Cu₂BaO₄ in Fmmm, orthorhombic, temperature: 300
functional: r2SCAN+U
phonon thermal conductivity κ_ph in the direction where it is highest, from the Boltzmann equation with r2SCAN+U at 300 K: 22.01 W/mK
average κ_L at 300 K without isotope scattering (r2SCAN+U, phonon BTE): 9.79 W/mK
four-phonon scattering fraction for heat-carrying modes at 300 K from the Boltzmann transport equation with r2SCAN+U: 12.0 %
MFP above which phonons contribute half of κ_L at 300 K from the Boltzmann transport equation with r²SCAN+U: 11.4 nm
a-axis lattice thermal conductivity κ_lat at 300 K (r2SCAN+U, phonon BTE): 4.13 W/mK
lattice contribution to the thermal conductivity along b at 300 K (Peierls–Boltzmann equation, r2SCAN with a Hubbard U correction): 2.78 W/mK

MnNiZnF₆ in P4₂nm, tetragonal, temperature: 300
functional: r2SCAN+U
remark: without scattering by spins
phonon thermal conductivity κ_ph in the direction where it is highest, from the Boltzmann equation with r2SCAN+U at 300 K: 7.83 W/mK
average κ_L at 300 K without isotope scattering (r2SCAN+U, phonon BTE): 6.79 W/mK
a-axis lattice thermal conductivity κ_lat at 300 K (r2SCAN+U, phonon BTE): 6.17 W/mK
lattice contribution to the thermal conductivity along b at 300 K (Peierls–Boltzmann equation, r2SCAN with a Hubbard U correction): 6.17 W/mK
phonon thermal conductivity in the c direction at 300 K from the BTE with r2SCAN+U force constants: 7.83 W/mK

LiNiO2 in C2/m, temperature: 300
functional: r2SCAN+U
remark: without scattering by spins
phonon thermal conductivity κ_ph in the direction where it is highest, from the Boltzmann equation with r2SCAN+U at 300 K: 28.07 W/mK
average κ_L at 300 K without isotope scattering (r2SCAN+U, phonon BTE): 16.08 W/mK
a-axis lattice thermal conductivity κ_lat at 300 K (r2SCAN+U, phonon BTE): 13.11 W/mK
lattice contribution to the thermal conductivity along b at 300 K (Peierls–Boltzmann equation, r2SCAN with a Hubbard U correction): 28.07 W/mK
phonon thermal conductivity in the c direction at 300 K from the BTE with r2SCAN+U force constants: 6.42 W/mK

BaNiO3 in Pnma, temperature: 300
functional: r2SCAN+U
phonon thermal conductivity κ_ph in the direction where it is highest, from the Boltzmann equation with r2SCAN+U at 300 K: 39.70 W/mK
average κ_L at 300 K without isotope scattering (r2SCAN+U, phonon BTE): 16.65 W/mK
four-phonon scattering fraction for heat-carrying modes at 300 K from the Boltzmann transport equation with r2SCAN+U: 10.3 %
MFP above which phonons contribute half of κ_L at 300 K from the Boltzmann transport equation with r²SCAN+U: 20.1 nm
a-axis lattice thermal conductivity κ_lat at 300 K (r2SCAN+U, phonon BTE): 39.70 W/mK
lattice contribution to the thermal conductivity along b at 300 K (Peierls–Boltzmann equation, r2SCAN with a Hubbard U correction): 2.98 W/mK

calcite-type VBO₃, temperature: 300, grain: 50
functional: r2SCAN+U
remark: without scattering by spins
phonon thermal conductivity κ_ph in the direction where it is highest, from the Boltzmann equation with r2SCAN+U at 300 K: 32.62 W/mK
average κ_L at 300 K without isotope scattering (r2SCAN+U, phonon BTE): 32.44 W/mK
a-axis lattice thermal conductivity κ_lat at 300 K (r2SCAN+U, phonon BTE): 32.62 W/mK
lattice contribution to the thermal conductivity along b at 300 K (Peierls–Boltzmann equation, r2SCAN with a Hubbard U correction): 32.62 W/mK
phonon thermal conductivity in the c direction at 300 K from the BTE with r2SCAN+U force constants: 31.21 W/mK

NiPbNa₂O₄ in C2/m, monoclinic, temperature: 300
functional: r2SCAN+U
remark: without scattering by spins
phonon thermal conductivity κ_ph in the direction where it is highest, from the Boltzmann equation with r2SCAN+U at 300 K: 3.61 W/mK
average κ_L at 300 K without isotope scattering (r2SCAN+U, phonon BTE): 3.52 W/mK
a-axis lattice thermal conductivity κ_lat at 300 K (r2SCAN+U, phonon BTE): 3.47 W/mK
lattice contribution to the thermal conductivity along b at 300 K (Peierls–Boltzmann equation, r2SCAN with a Hubbard U correction): 3.47 W/mK
phonon thermal conductivity in the c direction at 300 K from the BTE with r2SCAN+U force constants: 3.58 W/mK

AlTiB₂O₆ in R3̄, rhombohedral, temperature: 300
functional: r2SCAN+U
remark: without scattering by spins
phonon thermal conductivity κ_ph in the direction where it is highest, from the Boltzmann equation with r2SCAN+U at 300 K: 29.67 W/mK
average κ_L at 300 K without isotope scattering (r2SCAN+U, phonon BTE): 27.76 W/mK
a-axis lattice thermal conductivity κ_lat at 300 K (r2SCAN+U, phonon BTE): 29.20 W/mK
lattice contribution to the thermal conductivity along b at 300 K (Peierls–Boltzmann equation, r2SCAN with a Hubbard U correction): 27.57 W/mK
phonon thermal conductivity in the c direction at 300 K from the BTE with r2SCAN+U force constants: 25.70 W/mK

WSrO₄ in P2₁/c, monoclinic, temperature: 300
functional: r2SCAN+U
phonon thermal conductivity κ_ph in the direction where it is highest, from the Boltzmann equation with r2SCAN+U at 300 K: 1.36 W/mK
four-phonon scattering fraction for heat-carrying modes at 300 K from the Boltzmann transport equation with r2SCAN+U: 12.8 %
MFP above which phonons contribute half of κ_L at 300 K from the Boltzmann transport equation with r²SCAN+U: 8.3 nm
a-axis lattice thermal conductivity κ_lat at 300 K (r2SCAN+U, phonon BTE): 0.91 W/mK
lattice contribution to the thermal conductivity along b at 300 K (Peierls–Boltzmann equation, r2SCAN with a Hubbard U correction): 1.26 W/mK
phonon thermal conductivity in the c direction at 300 K from the BTE with r2SCAN+U force constants: 1.35 W/mK
expt.: WSrO4 (I41/a): thermal conductivity = 3.133 W/(m K) (in the basal plane, 303.15 K, laser flash diffusivity with DSC specific heat); WSrO4 (scheelite, I41/a): thermal conductivity = 2.948 W/(m K) (along c)

FeMgF₄ in Cmmm, orthorhombic, temperature: 300
functional: r2SCAN+U
remark: without scattering by spins
phonon thermal conductivity κ_ph in the direction where it is highest, from the Boltzmann equation with r2SCAN+U at 300 K: 11.85 W/mK
average κ_L at 300 K without isotope scattering (r2SCAN+U, phonon BTE): 9.69 W/mK
a-axis lattice thermal conductivity κ_lat at 300 K (r2SCAN+U, phonon BTE): 8.14 W/mK
lattice contribution to the thermal conductivity along b at 300 K (Peierls–Boltzmann equation, r2SCAN with a Hubbard U correction): 8.98 W/mK
phonon thermal conductivity in the c direction at 300 K from the BTE with r2SCAN+U force constants: 11.85 W/mK

Cs₃NiO₄ in P1̄, triclinic, temperature: 300
functional: r2SCAN+U
remark: without scattering by spins
phonon thermal conductivity κ_ph in the direction where it is highest, from the Boltzmann equation with r2SCAN+U at 300 K: 4.17 W/mK
average κ_L at 300 K without isotope scattering (r2SCAN+U, phonon BTE): 1.97 W/mK
a-axis lattice thermal conductivity κ_lat at 300 K (r2SCAN+U, phonon BTE): 4.17 W/mK
lattice contribution to the thermal conductivity along b at 300 K (Peierls–Boltzmann equation, r2SCAN with a Hubbard U correction): 0.71 W/mK
phonon thermal conductivity in the c direction at 300 K from the BTE with r2SCAN+U force constants: 0.69 W/mK

MoAlF₆ in R3̄, rhombohedral, temperature: 300
functional: r2SCAN+U+rVV10
remark: without scattering by spins
phonon thermal conductivity κ_ph in the direction where it is highest, from the Boltzmann equation with r2SCAN+U at 300 K: 15.58 W/mK
average κ_L at 300 K without isotope scattering (r2SCAN+U, phonon BTE): 12.83 W/mK
a-axis lattice thermal conductivity κ_lat at 300 K (r2SCAN+U, phonon BTE): 11.32 W/mK
lattice contribution to the thermal conductivity along b at 300 K (Peierls–Boltzmann equation, r2SCAN with a Hubbard U correction): 11.32 W/mK
phonon thermal conductivity in the c direction at 300 K from the BTE with r2SCAN+U force constants: 15.58 W/mK

NiGeO₃ in R3̄, rhombohedral, temperature: 300, grain: 20
functional: r2SCAN+U
remark: without scattering by spins
phonon thermal conductivity κ_ph in the direction where it is highest, from the Boltzmann equation with r2SCAN+U at 300 K: 18.87 W/mK
average κ_L at 300 K without isotope scattering (r2SCAN+U, phonon BTE): 18.49 W/mK
a-axis lattice thermal conductivity κ_lat at 300 K (r2SCAN+U, phonon BTE): 18.87 W/mK
lattice contribution to the thermal conductivity along b at 300 K (Peierls–Boltzmann equation, r2SCAN with a Hubbard U correction): 18.87 W/mK
phonon thermal conductivity in the c direction at 300 K from the BTE with r2SCAN+U force constants: 16.44 W/mK

MoCu₂O₄ in P2/c, monoclinic, temperature: 300
functional: r2SCAN+U
phonon thermal conductivity κ_ph in the direction where it is highest, from the Boltzmann equation with r2SCAN+U at 300 K: 6.85 W/mK
average κ_L at 300 K without isotope scattering (r2SCAN+U, phonon BTE): 3.40 W/mK
four-phonon scattering fraction for heat-carrying modes at 300 K from the Boltzmann transport equation with r2SCAN+U: 25.1 %
MFP above which phonons contribute half of κ_L at 300 K from the Boltzmann transport equation with r²SCAN+U: 10.8 nm
a-axis lattice thermal conductivity κ_lat at 300 K (r2SCAN+U, phonon BTE): 6.32 W/mK
lattice contribution to the thermal conductivity along b at 300 K (Peierls–Boltzmann equation, r2SCAN with a Hubbard U correction): 0.93 W/mK

Cu₁₄BaO₈ in F222, orthorhombic, temperature: 300
functional: r2SCAN+U
phonon thermal conductivity κ_ph in the direction where it is highest, from the Boltzmann equation with r2SCAN+U at 300 K: 1.43 W/mK
average κ_L at 300 K without isotope scattering (r2SCAN+U, phonon BTE): 1.08 W/mK
four-phonon scattering fraction for heat-carrying modes at 300 K from the Boltzmann transport equation with r2SCAN+U: 19.9 %
MFP above which phonons contribute half of κ_L at 300 K from the Boltzmann transport equation with r²SCAN+U: 3.4 nm
a-axis lattice thermal conductivity κ_lat at 300 K (r2SCAN+U, phonon BTE): 0.78 W/mK
lattice contribution to the thermal conductivity along b at 300 K (Peierls–Boltzmann equation, r2SCAN with a Hubbard U correction): 1.02 W/mK

MoBO₃ in R3̄c, rhombohedral, temperature: 300
functional: r2SCAN+U
remark: without scattering by spins
phonon thermal conductivity κ_ph in the direction where it is highest, from the Boltzmann equation with r2SCAN+U at 300 K: 39.20 W/mK
average κ_L at 300 K without isotope scattering (r2SCAN+U, phonon BTE): 40.66 W/mK
a-axis lattice thermal conductivity κ_lat at 300 K (r2SCAN+U, phonon BTE): 39.20 W/mK
lattice contribution to the thermal conductivity along b at 300 K (Peierls–Boltzmann equation, r2SCAN with a Hubbard U correction): 39.20 W/mK
phonon thermal conductivity in the c direction at 300 K from the BTE with r2SCAN+U force constants: 34.41 W/mK

CuBeCoO3 in R3m, temperature: 300
functional: r2SCAN+U
phonon thermal conductivity κ_ph in the direction where it is highest, from the Boltzmann equation with r2SCAN+U at 300 K: 116.49 W/mK
average κ_L at 300 K without isotope scattering (r2SCAN+U, phonon BTE): 102.87 W/mK
four-phonon scattering fraction for heat-carrying modes at 300 K from the Boltzmann transport equation with r2SCAN+U: 9.6 %
MFP above which phonons contribute half of κ_L at 300 K from the Boltzmann transport equation with r²SCAN+U: 104.1 nm
a-axis lattice thermal conductivity κ_lat at 300 K (r2SCAN+U, phonon BTE): 116.49 W/mK
lattice contribution to the thermal conductivity along b at 300 K (Peierls–Boltzmann equation, r2SCAN with a Hubbard U correction): 116.49 W/mK

NiGe(BO3)2 in R-3, temperature: 300
functional: r2SCAN+U
remark: without scattering by spins
phonon thermal conductivity κ_ph in the direction where it is highest, from the Boltzmann equation with r2SCAN+U at 300 K: 23.22 W/mK
average κ_L at 300 K without isotope scattering (r2SCAN+U, phonon BTE): 21.93 W/mK
a-axis lattice thermal conductivity κ_lat at 300 K (r2SCAN+U, phonon BTE): 23.22 W/mK
lattice contribution to the thermal conductivity along b at 300 K (Peierls–Boltzmann equation, r2SCAN with a Hubbard U correction): 23.22 W/mK
phonon thermal conductivity in the c direction at 300 K from the BTE with r2SCAN+U force constants: 17.07 W/mK

PtFeNaO₄ in P2/m, monoclinic, temperature: 300
functional: r2SCAN+U
remark: without scattering by spins
phonon thermal conductivity κ_ph in the direction where it is highest, from the Boltzmann equation with r2SCAN+U at 300 K: 23.12 W/mK
average κ_L at 300 K without isotope scattering (r2SCAN+U, phonon BTE): 12.22 W/mK
a-axis lattice thermal conductivity κ_lat at 300 K (r2SCAN+U, phonon BTE): 11.02 W/mK
lattice contribution to the thermal conductivity along b at 300 K (Peierls–Boltzmann equation, r2SCAN with a Hubbard U correction): 23.12 W/mK
phonon thermal conductivity in the c direction at 300 K from the BTE with r2SCAN+U force constants: 2.97 W/mK

V₄Ta₂O₉ in P3̄c1, trigonal, temperature: 300, grain: 50
functional: r2SCAN+U
remark: without scattering by spins
phonon thermal conductivity κ_ph in the direction where it is highest, from the Boltzmann equation with r2SCAN+U at 300 K: 11.74 W/mK
average κ_L at 300 K without isotope scattering (r2SCAN+U, phonon BTE): 11.28 W/mK
a-axis lattice thermal conductivity κ_lat at 300 K (r2SCAN+U, phonon BTE): 11.74 W/mK
lattice contribution to the thermal conductivity along b at 300 K (Peierls–Boltzmann equation, r2SCAN with a Hubbard U correction): 11.74 W/mK
phonon thermal conductivity in the c direction at 300 K from the BTE with r2SCAN+U force constants: 10.23 W/mK

delafossite CoCuO₂ in R3̄m, rhombohedral, temperature: 300
functional: r2SCAN+U
phonon thermal conductivity κ_ph in the direction where it is highest, from the Boltzmann equation with r2SCAN+U at 300 K: 121.24 W/mK
average κ_L at 300 K without isotope scattering (r2SCAN+U, phonon BTE): 121.82 W/mK
four-phonon scattering fraction for heat-carrying modes at 300 K from the Boltzmann transport equation with r2SCAN+U: 11.5 %
MFP above which phonons contribute half of κ_L at 300 K from the Boltzmann transport equation with r²SCAN+U: 143.3 nm
a-axis lattice thermal conductivity κ_lat at 300 K (r2SCAN+U, phonon BTE): 121.24 W/mK
lattice contribution to the thermal conductivity along b at 300 K (Peierls–Boltzmann equation, r2SCAN with a Hubbard U correction): 121.24 W/mK

NiO2 in Fd-3m, temperature: 300
functional: r2SCAN+U
phonon thermal conductivity κ_ph in the direction where it is highest, from the Boltzmann equation with r2SCAN+U at 300 K: 96.00 W/mK
average κ_L at 300 K without isotope scattering (r2SCAN+U, phonon BTE): 106.66 W/mK
four-phonon scattering fraction for heat-carrying modes at 300 K from the Boltzmann transport equation with r2SCAN+U: 2.0 %
MFP above which phonons contribute half of κ_L at 300 K from the Boltzmann transport equation with r²SCAN+U: 198.7 nm
a-axis lattice thermal conductivity κ_lat at 300 K (r2SCAN+U, phonon BTE): 96.00 W/mK
lattice contribution to the thermal conductivity along b at 300 K (Peierls–Boltzmann equation, r2SCAN with a Hubbard U correction): 96.00 W/mK

2H-YCuO2 in P63/mmc, temperature: 300
functional: r2SCAN+U
phonon thermal conductivity κ_ph in the direction where it is highest, from the Boltzmann equation with r2SCAN+U at 300 K: 29.84 W/mK
average κ_L at 300 K without isotope scattering (r2SCAN+U, phonon BTE): 23.80 W/mK
four-phonon scattering fraction for heat-carrying modes at 300 K from the Boltzmann transport equation with r2SCAN+U: 9.4 %
MFP above which phonons contribute half of κ_L at 300 K from the Boltzmann transport equation with r²SCAN+U: 180.8 nm
a-axis lattice thermal conductivity κ_lat at 300 K (r2SCAN+U, phonon BTE): 20.14 W/mK
lattice contribution to the thermal conductivity along b at 300 K (Peierls–Boltzmann equation, r2SCAN with a Hubbard U correction): 20.14 W/mK

Pd₃CuO₄ in Pmna, orthorhombic, temperature: 300
functional: r2SCAN+U
remark: without scattering by spins
phonon thermal conductivity κ_ph in the direction where it is highest, from the Boltzmann equation with r2SCAN+U at 300 K: 58.34 W/mK
average κ_L at 300 K without isotope scattering (r2SCAN+U, phonon BTE): 60.28 W/mK
a-axis lattice thermal conductivity κ_lat at 300 K (r2SCAN+U, phonon BTE): 58.34 W/mK
lattice contribution to the thermal conductivity along b at 300 K (Peierls–Boltzmann equation, r2SCAN with a Hubbard U correction): 50.53 W/mK
phonon thermal conductivity in the c direction at 300 K from the BTE with r2SCAN+U force constants: 57.34 W/mK

TiCuO₃ in P1, triclinic, temperature: 300
functional: r2SCAN+U
remark: without scattering by spins
phonon thermal conductivity κ_ph in the direction where it is highest, from the Boltzmann equation with r2SCAN+U at 300 K: 4.56 W/mK
average κ_L at 300 K without isotope scattering (r2SCAN+U, phonon BTE): 3.97 W/mK
a-axis lattice thermal conductivity κ_lat at 300 K (r2SCAN+U, phonon BTE): 4.44 W/mK
lattice contribution to the thermal conductivity along b at 300 K (Peierls–Boltzmann equation, r2SCAN with a Hubbard U correction): 3.98 W/mK
phonon thermal conductivity in the c direction at 300 K from the BTE with r2SCAN+U force constants: 4.19 W/mK